DFT results

Task: estimate the LDA result for a W substitutional on Si (W(Si)) in chalcopyrite magnesium silicon phosphide (1 out of 10).
Answer: theoretical widest gap in the density of states around EF 0.936 eV and theoretical electronic gap between occupied and empty levels 0.126 eV
Measurements on undoped MgSiP2 (chalcopyrite, I-42d) find a band gap of 2.34 eV (UV-vis-NIR transmittance).

Q: What does WC give for monoclinic ordered TlCl0.6Br0.4 (#12)?
A: The theoretical widest gap in the density of states around EF is 2.163 eV and the theoretical electronic gap between occupied and empty levels is 2.163 eV.